formula	symmetry	case	method	energy of formation [eV per atom]	experiment
orthorhombic NaHgSBr	Pmma	-	PBE	-0.8	-
YFeB	P4/nmm	-	r2SCAN+rVV10	-0.3	-
orthorhombic HfB2O5	Pnnm	-	r²SCAN	-2.9	-
orthorhombic NaCa2Pt2	Immm	-	r²SCAN	-0.7	-
HfVFe2	Fm-3m	-	PBEsol	-0.1	-
cubic MgRu	Pm-3m	-	PBE	0.3	-
orthorhombic Ba2CdO3	Pnma	-	r²SCAN	-2.2	-
tetragonal CoMn2O4	I41/amd	-	r²SCAN	-1.8	-
tetragonal NiOs5P	P4/mmm	-	r²SCAN	0.4	-
NaCaCrH6	F-43m	-	r²SCAN	-0.4	-
tetragonal Bi2Si2O7	P-421m	spin-restricted	r²SCAN	-2.1	-
monoclinic Mn3Fe2F12	P2/c	-	r2SCAN+U	-2.8	-
MgB7	Imma	-	r2SCAN+rVV10	-0.2	-
monoclinic Ca2Cr5O10	C2/m	-	r2SCAN+U	-2.6	-
orthorhombic LaVO3	Imma	-	r²SCAN	-3.3	-
monoclinic Mn2Nb2O9	C2/m	-	r2SCAN+U	-2.4	-
PrH2	Fm-3m	-	PBE	-0.6	formation enthalpy = -0.691 eV/atom (single crystal, 298 K)
hexagonal NaLi2	P63/mmc	-	r²SCAN	0.0	-
monoclinic TlCr3O8	C2/m	-	r²SCAN	-1.9	-
cubic Li2CuSn	F-43m	-	PBE	-0.3	-
Ba2TaMoO6	P4/mmm	-	r²SCAN	-3.0	-
orthorhombic Na2CdGe	Cmcm	-	r²SCAN	-0.2	-
tetragonal NaHgBi	P4/nmm	-	r²SCAN	-0.2	-
rhombohedral ZrIBr	R-3m	-	PBE	-1.1	-
Tl3AsO4	P63mc	-	PBE	-1.0	-
monoclinic Rb2PdI5	C2/m	-	r²SCAN	-1.0	-
Be4OF6	R3	-	PBE	-3.1	-
Ag3V2F14	P3	-	r2SCAN+U	-2.2	-
monoclinic K2S3O10	C2	-	PBE	-1.5	-
CsSnBr3	Pna21	-	r2SCAN+rVV10	-1.4	-
orthorhombic SrYMn2O6	Pmc21	-	r²SCAN	-2.8	-
Nowotny–Juza LiZnN	-	-	r²SCAN	-0.4	formation enthalpy = -137 kJ/mol (powder, high-temperature oxide melt drop solution calorimetry)